Calculated properties

* Ge3SiO8 [C2/m], -1% uniaxial strain along [001]: r2SCAN cell volume per atom 8.9 Å³ per atom
* wurtzite CdTe [P63mc]: Stillinger-Weber (force field) cell volume per atom 34.0 Å³ per atom [expt.: CdTe (F-43m): volume 34.01 Å³/atom (diffraction)]
* Hf$_{4}$CN [I$\bar{4}$m2, tetragonal]: PBEsol cell volume per atom 15.7 Å³ per atom
* InAlSn4P2 [P-6m2]: PBEsol cell volume per atom 23.3 Å³ per atom
* Ge$_{3}$ZrO$_{8}$ [Cmmm, orthorhombic]: r2SCAN cell volume per atom 9.9 Å³ per atom
* Hg4ZnTe5 [I-4m2], +0.75% biaxial strain in the (110) plane: PET-OMAD-S (machine-learned potential) cell volume per atom 33.4 Å³ per atom
* anti-Ruddlesden-Popper Sr$_{4}$P$_{2}$O [I4/mmm, tetragonal]: PBEsol cell volume per atom 25.8 Å³ per atom
* Ta5MoC3N3 [P3m1], +1% uniaxial strain along [11-20]: LDA cell volume per atom 10.4 Å³ per atom
* CeCoSi [P4/nmm]: MACE-MPA-0 (machine-learned potential) cell volume per atom 18.3 Å³ per atom
* titanium tantalum nitride TiTaN$_{2}$ [P$\bar{3}$m1, trigonal], pressurized to 15 GPa: PET-MAD-S 1.6 (machine-learned potential) cell volume per atom 9.8 Å³ per atom
* Na2PtVO4 [C2/m]: PBE cell volume per atom 13.8 Å³ per atom
* CuSb$_{4}$AlTe$_{8}$ [C2/m, monoclinic], +1% [010] uniaxial strain: LDA cell volume per atom 28.0 Å³ per atom
* RuCoNi2Si8 [R-3m], +3.6% biaxial strain in the (11-20) plane: MACE-MPA-0 (machine-learned potential) cell volume per atom 14.0 Å³ per atom
* mercury cadmium zinc sulfide HgCd$_{2}$Zn$_{2}$S$_{5}$ [R3m, rhombohedral], biaxially strained by +2% in the (0001) plane: PBEsol cell volume per atom 23.5 Å³ per atom
* ordered Ta$_{0.5}$Nb$_{0.5}$P [Imm2, orthorhombic], +0.5% [100] uniaxial strain: PBEsol cell volume per atom 15.5 Å³ per atom
* tin tungsten oxide SnWO$_{5}$ [Pm, monoclinic]: r2SCAN cell volume per atom 13.5 Å³ per atom
* 1T-tungsten disulfide [P$\bar{3}$m1, trigonal], pressurized to 0.5 GPa: GFN1-xTB (tight binding) cell volume per atom 16.1 Å³ per atom [expt.: WS2 (R3m) at ambient pressure: volume 17.74 Å³/atom (diffraction)]
* lead zinc sulfide Pb$_{3}$ZnS$_{4}$ [R$\bar{3}$m, rhombohedral]: PET-MAD-S 1.6 (machine-learned potential) cell volume per atom 23.8 Å³ per atom
* tantalum carbide [P6$_{3}$/mmc, hexagonal]: rVV10 cell volume per atom 13.4 Å³ per atom [expt.: TaC (Fm-3m): volume 11.04 Å³/atom (diffraction)]
* TiSiC$_{2}$ [R3m, rhombohedral]: PBE cell volume per atom 11.8 Å³ per atom
* TiSi4C5 [R3m], +2% biaxial strain in the (0001) plane: PBEsol cell volume per atom 11.2 Å³ per atom
* CaLi5 [P6/mmm]: SevenNet-0 (machine-learned potential) cell volume per atom 23.8 Å³ per atom
* ordered In$_{0.5}$Ga$_{0.5}$N [P$\bar{4}$m2, tetragonal]: PET-OMAD-S (machine-learned potential) cell volume per atom 13.3 Å³ per atom
* GeSiN$_{2}$O [Cm, monoclinic], -3% [100] uniaxial strain: PBE cell volume per atom 12.8 Å³ per atom
* Co2Au2In3Al3 [Pm], -1.2% biaxial strain in the (001) plane: MACE-MPA-0 (machine-learned potential) cell volume per atom 17.7 Å³ per atom
* selenium [P3$_{1}$21, trigonal], -1% [0001] uniaxial strain: PBE+D3(BJ) cell volume per atom 24.2 Å³ per atom [expt.: unstrained Se (P3221): volume 27.10 Å³/atom (diffraction)]
* barium aluminum titanium oxide BaAl$_{2}$TiO$_{6}$ [R32, rhombohedral], pressurized to 4 GPa: revPBE cell volume per atom 11.0 Å³ per atom
* lithium magnesium cobalt oxide LiMg$_{2}$Co$_{3}$O$_{8}$ [R3m, rhombohedral]: PBEsol cell volume per atom 9.5 Å³ per atom
* Sb2FeAlO6 [C2/m]: PW91 (remark: doubtful) cell volume per atom 11.7 Å³ per atom
* TiHfCN [R3m]: PBEsol cell volume per atom 10.7 Å³ per atom
* molybdenum rhenium sulfide MoReS$_{4}$ [P$\bar{6}$m2, hexagonal]: rev-vdW-DF2 cell volume per atom 17.6 Å³ per atom
* scandium chloride [R$\bar{3}$, rhombohedral], biaxially strained by +3% in the (0001) plane: r2SCAN+rVV10 cell volume per atom 26.9 Å³ per atom [expt.: unstrained ScCl3 (R-3): volume 26.11 Å³/atom (293 K, diffraction)]